First-principles data

CaY₂Cu₆ (No. 191) was studied in SG4, where its DOS near EF (about ±0.2 eV) equals 0.548 states/eV per atom.
A thin film exposing the (001) face of ZrIr₄Sn₆ (approximately 10 Å thick, indexed in the unit cell of the ordered structure) was studied in DFT (r2SCAN), where its DOS near EF (about ±0.2 eV) equals 0.467 states/eV per atom.
ErGa (No. 63) was studied in DFT (PBEsol), where its DOS near EF (about ±0.2 eV) equals 3.943 states/eV per atom, its mean Fermi speed equals 0.593 10⁵ m/s, its spin polarization near EF equals -82.93 % and its largest local spin magnetic moment μ_spin equals 2.558 Bohr magnetons. In experiments on ErGa (Cmcm), the ordered moment is 8.7 μB (for Er, 3 K, high-resolution neutron powder diffraction).
The (001) surface of VMo2 (I4/mmm) (13.8 Å film) was studied in DFT (LDA), where its DOS near EF (about ±0.2 eV) equals 1.121 states/eV per atom.
BaPtZn(112̄0) surface (No. 187) (8.8 Å thick film) was studied in HISS (remark: doubtful), where its DOS near EF (about ±0.2 eV) equals 0.399 states/eV per atom.
Within WC, the (110) surface of MgPtIn (I4mm) (14.7 Å film) is found to have a DOS near EF (about ±0.2 eV) of 0.364 states/eV per atom.
MnAlSi(0 0 1) surface (No. 129) (11.4 Å thick film) was studied in DFT (r2SCAN), where its DOS near EF (about ±0.2 eV) equals 0.306 states/eV per atom, its spin polarization near EF equals 19.72 % and its largest local spin magnetic moment μ_spin equals 2.051 Bohr magnetons.
A thin film exposing the (001) face of Ba₄PtP (thickness: approx. 10 Å, indexing: ordered cell, substitution: Rh for outermost Pt) was studied in DFT (r2SCAN), where its DOS near EF (about ±0.2 eV) equals 0.373 states/eV per atom, its spin polarization near EF equals 44.08 % and its largest local spin magnetic moment μ_spin equals 0.022 Bohr magnetons.
In₃Sn (No. 139) was studied in hybrid DFT (HSE06), where its DOS near EF (about ±0.2 eV) equals 0.395 states/eV per atom and its mean Fermi speed equals 14.80 10⁵ m/s.
Pt₂Au₂Cu₃ (No. 2) was studied in DFT (PBEsol) (remark: doubtful: it relaxed to a cell whose proportions differ from the given one's by over 8%), where its DOS near EF (about ±0.2 eV) equals 0.402 states/eV per atom, its VRH shear modulus G equals 47.12 GPa, its Young's modulus (Voigt–Reuss–Hill average) equals 130.9 GPa, its Poisson's ratio (Voigt–Reuss–Hill average) equals 0.389, its vL (polycrystal) equals 3.983 km s⁻¹ and its aggregate shear-wave velocity VS equals 1.698 km s⁻¹.
Within DFT (PBEsol), the (001) surface of Pd4Au3In2 (C2/m) (8.3 Å film) (remark: doubtful) is found to have a DOS near EF (about ±0.2 eV) of 0.359 states/eV per atom.
Within vdW-DF2, MgScAu₂(101̄0) surface (No. 194) (11.8 Å thick film) is found to have a DOS near EF (about ±0.2 eV) of 0.741 states/eV per atom.
Within hybrid DFT (HSE06), Al₄Si (No. 87) is found to have a DOS near EF (about ±0.2 eV) of 0.348 states/eV per atom.
Within hybrid DFT (HSE06), a thin film exposing the (010) face of Pd₆Cu₅Ge (approximately 13 Å thick, indexed in the unit cell of the ordered structure) is found to have a DOS near EF (about ±0.2 eV) of 0.210 states/eV per atom.
Within DFT (r2SCAN), Ta₂W₃Si₁₀(0 0 1) surface (No. 12) (10.2 Å thick film) is found to have a DOS near EF (about ±0.2 eV) of 0.342 states/eV per atom.
MgSc₂O(112̄0) surface (No. 160) (4.8 Å thick film) was studied in DFT (LDA), where its DOS near EF (about ±0.2 eV) equals 1.209 states/eV per atom.
The (010) surface of GeSiCSn (Pmm2) (9.4 Å film) was studied in DFT (PBEsol), where its DOS near EF (about ±0.2 eV) equals 0.325 states/eV per atom.
Hf₂NiAg₃(1 1 0) surface (No. 99) (9.7 Å thick film) was studied in AM05, where its DOS near EF (about ±0.2 eV) equals 0.663 states/eV per atom and its largest local spin magnetic moment μ_spin equals 0.001 Bohr magnetons.
AuInSb(112̄0) surface (No. 156) (6.1 Å thick film) was studied in HSEsol, where its DOS near EF (about ±0.2 eV) equals 0.273 states/eV per atom.
Within HSE12s, Fe5Co (P-3m1) is found to have a DOS near EF (about ±0.2 eV) of 0.307 states/eV per atom, a spin polarization near EF of -36.15 % and a largest local spin magnetic moment μ_spin of 3.217 Bohr magnetons.
Within DFT (PBEsol), the (100) surface of Gd2Pd2In (P4/mbm) (3.8 Å film) (remark: doubtful) is found to have a DOS near EF (about ±0.2 eV) of 1.839 states/eV per atom.
Ca₃Pt₂In₃ (No. 189) was studied in v2-sregTM, where its DOS near EF (about ±0.2 eV) equals 0.556 states/eV per atom.
Within DFT (r2SCAN), Pd₄AuSn(1 0 0) surface (No. 12) (4.2 Å thick film) is found to have a DOS near EF (about ±0.2 eV) of 0.701 states/eV per atom.
Within hybrid DFT (HSE06), Pt₅Pd₃(1 1 0) surface (No. 123) (3.9 Å thick film) (remark: doubtful) is found to have a DOS near EF (about ±0.2 eV) of 1.063 states/eV per atom.